{"formula": "Ba₂CoZnO₂S₂", "sg": "P3m1", "case": "+2.4% biaxial strain parallel to (0001)", "xc": "LAK", "net moment [μB/atom]": 0.38}
{"formula": "Ca2MnO3", "sg": "Immm", "case": "+2.4% uniaxial strain along [010]", "xc": "PBEsol", "net moment [μB/atom]": 0.00}
{"formula": "Ni₅Cu", "sg": "P6̄m2", "case": "+0.75% biaxial strain parallel to (0001)", "xc": "vdW-DF2", "net moment [μB/atom]": 0.42}
{"formula": "Ag2CoSnS4", "sg": "I-4", "case": "-0.5% biaxial strain in the (001) plane", "xc": "PBEsol", "net moment [μB/atom]": 0.00}
{"formula": "NiNb₂O₆", "sg": "P4₂/mnm", "xc": "HSE12", "net moment [μB/atom]": 0.22}
{"formula": "VBr2I", "sg": "Ama2", "case": "spins up-up-down-down", "xc": "r2SCAN+D3(BJ)", "net moment [μB/atom]": 0.00}
{"formula": "V2SSe3", "sg": "Pmm2", "case": "on the lattice of Mo2SSe3", "xc": "HISS", "net moment [μB/atom]": 0.33}
{"formula": "VNiBi", "sg": "P63/mmc", "xc": "HSE06", "remark": "not the ground state", "net moment [μB/atom]": 0.99}
{"formula": "GdNb2Al4", "sg": "I4/mmm", "xc": "HISS", "net moment [μB/atom]": 1.03}
{"formula": "GdY₃Al₄O₁₂", "sg": "Pm", "xc": "HISS", "net moment [μB/atom]": 0.35}
{"formula": "BiCrF₆", "sg": "R3̄", "xc": "r2SCAN", "remark": "doubtful: it relaxed to a cell whose proportions differ from the given one's by over 8%", "net moment [μB/atom]": 0.38}
{"formula": "CuHfF₆", "sg": "R3̄", "xc": "TM", "net moment [μB/atom]": 0.12}
{"formula": "BaTi₂InO₆", "sg": "Cm", "xc": "HSE06", "net moment [μB/atom]": 0.10}
{"formula": "CrMoF6", "sg": "R-3", "xc": "r2SCAN", "net moment [μB/atom]": 0.75}
{"formula": "ordered Fe₂Ga₀.₅Al₂.₅", "sg": "P4/mmm", "case": "AFM, alternating (110) planes", "xc": "HSE06", "net moment [μB/atom]": 0.00}
{"formula": "Sr2CrSbO6", "sg": "C2/m", "case": "spins up-up-down", "xc": "r2SCAN", "net moment [μB/atom]": 0.10}
{"formula": "MnCo2B4", "sg": "Immm", "xc": "r2SCAN", "net moment [μB/atom]": 0.31}
{"formula": "Ba₂Co₃O₅", "sg": "Immm", "xc": "PBEsol", "net moment [μB/atom]": 0.68}
{"formula": "Co2Ag2Cu3", "sg": "I4mm", "xc": "SOGGA", "net moment [μB/atom]": 0.48}
{"formula": "MnGe₄Te₅", "sg": "I4", "xc": "HSE06", "remark": "not the ground state", "net moment [μB/atom]": 0.50}
{"formula": "IrSeSO8", "sg": "Cm", "xc": "HSE06+D3(BJ)", "net moment [μB/atom]": 0.09}
{"formula": "Ni₄Pt₄Cu", "sg": "I4/mmm", "case": "-1.5% biaxial strain parallel to (110)", "xc": "PBEsol", "net moment [μB/atom]": 0.41}
{"formula": "MnCo2", "sg": "Fd-3m", "xc": "WC", "net moment [μB/atom]": 2.20}
{"formula": "K2MnGeF6", "sg": "R-3", "case": "+2% biaxial strain in the (0001) plane", "xc": "PBEsol", "net moment [μB/atom]": 0.50}
{"formula": "TaMoCo₃Cu", "sg": "R3m", "xc": "LDA", "net moment [μB/atom]": 0.00}
{"formula": "Rh3NiGa2", "sg": "P-3m1", "xc": "PBEsol", "net moment [μB/atom]": 0.14}
{"formula": "NiPt", "sg": "Pmma", "case": "external pressure of 3 GPa", "expt.": "Ni0.5Pt0.5 (alloy, Fm-3m) at ambient pressure: saturation moment per atom = 0.22 μB (average moment per atom)", "xc": "r2SCAN", "net moment [μB/atom]": 0.66}
{"formula": "L12-ordered Fe₃Pt", "case": "[110] axis strained uniaxially by +3%", "expt.": "unstrained Fe0.75Pt0.25 (Pm-3m): saturation moment per atom = 2.15 μB", "xc": "PBEsol", "net moment [μB/atom]": 2.12}
{"formula": "KIn2TiCl6", "sg": "R3", "case": "-1% uniaxial strain along [1-100]", "xc": "PBEsol", "net moment [μB/atom]": 0.10}
{"formula": "IrCo₅Ni₄", "sg": "P3m1", "xc": "r2SCAN-L", "net moment [μB/atom]": 1.15}
{"formula": "Sr2LuFeO6", "sg": "Fm-3m", "xc": "PBEsol", "remark": "not the ground state", "net moment [μB/atom]": 0.30}
{"formula": "HfVSn₂S₈", "sg": "P3m1", "xc": "LDA", "remark": "doubtful: the smearing may have much effect on the result", "net moment [μB/atom]": 0.09}